Computed values

HSE06 gives Si₂Te₃ in C2/c a calculated band gap of 1.8 eV. Experiment gives Si2Te3 (hexagonal, P-31c) a band gap of 1.89 eV.
r2SCAN+U+rVV10 gives Tutton salt Tl₂Mn(SO₄)₂·6H₂O (remark: the magnetic order is undecided) a largest atomic moment of 4.27 μB, a magnetisation of 0.17 T and a lead of parallel spins over the best other order of 0.0 meV per magnetic atom.
r2SCAN predicts that hexagonal MnNiGe in P63/mmc has a density of 7.89 g/cm³, a cohesive energy of 4.21 eV/atom and a states at Fermi level of 0.306 per eV per atom.
G0W0@r2SCAN predicts that Al7O2F17 in Cc has a least direct gap by G0W0 from r2SCAN of 8.97 eV and an excess of the least direct gap over the band gap by G0W0 from r2SCAN of 0.00 eV.
r2SCAN gives Zr3O in P63/mmc a volume of 18 Å³/atom. In experiments on Zr3O (R-3c), the volume is 17.83 Å³/atom (diffraction).
r2SCAN predicts that a (0 1 0)-oriented BaCa₂LaMnFeNb₂O₁₂ surface in Cc has a surface energy of 1.3 J/m2.
r2SCAN predicts that Ce₂Co₁₂P₇ in P-6 has a formation energy of -0.7 eV/atom.
r2SCAN predicts that Co₂O₃ in Pbcn has a shear modulus of 179 GPa and a Young's modulus of 444 GPa.
r2SCAN+rVV10 predicts that Bi2Al4O8(O2) in Pbam has a volume of 11 Å³/atom.
r2SCANh gives BaMgS₂ in I-42d a calculated band gap of 3.9 eV.
r2SCAN predicts that a (01-11)-oriented ZrTi₃Mn₆Co₂ surface in P3m1 has a surface energy of 2.2 J/m2.
r2SCAN+rVV10 predicts that Ru₂P₂S in P2₁/c has a magnetic moment of 0.0 μB/atom.
r2SCAN predicts that Y₃BO₃N₂ in P-6m2 has a bulk modulus of 138 GPa.
TASK gives Ca₂SnS₄ in I-42m a calculated band gap of 3.7 eV. Experiment gives Ca2SnS4 (orthorhombic) a band gap of 2.32 eV.
r2SCAN predicts that Li₂Ru₂Ge₂B in I4mm has a magnetic moment of 0.0 μB/atom.
derived from the RPA on formation and cohesion (on r2SCAN's orbitals) predicts that Ag₃RuS₈ in P2/m has a formation energy per S atom by the RPA of -0.18 eV.
r2SCAN predicts that Pb₁₁Mg₁₈O₄₀ in C2/m has a magnetic moment of 0.0 μB/atom.
r2SCAN predicts that Nb₂N₃ in P-4m2 has a volume of 10 Å³/atom.
r2SCAN+DMFT at 600 K with a fixed double counting, paramagnetic predicts that MnRhAl2 in I4/mmm (double counting: fixed, bands: r2scan, kelvin: 600) has a paramagnet's gap by DMFT of 0.0 eV, a paramagnet's largest lasting local moment along one axis by DMFT of 1.70 μB and a largest instantaneous local moment along one axis by DMFT of 2.31 μB.
r2SCAN+rVV10 predicts that CuHgSbSe₃ in Cc has a density of 7.09 g/cm³, an energy above competing phases of 46 meV/atom and a cohesive energy of 2.83 eV/atom.
G0W0@r2SCAN predicts that Tm₂S₃ in P6₃/mcm (remark: 4f levels left out) has a least direct gap by G0W0 from r2SCAN of 3.18 eV and an excess of the least direct gap over the band gap by G0W0 from r2SCAN of 0.16 eV.
PBEsol+DMFT at 600 K with a fixed double counting gives Co₉Si in Imma (double counting: fixed, bands: pbesol, kelvin: 600) a magnetic ions' share of the states at the poorer edge of the gap by DMFT, taken as 0 if there is no gap or a wide band sets it of 0.00 % and a mean lasting moment of the Co atoms by DMFT of 1.02 μB.
r2SCAN gives YNiHgZn3 in R3m a magnetic moment of 0.0 μB/atom.
r2SCAN gives C14 CeOs2 in P63/mmc a formation energy of -0.2 eV/atom.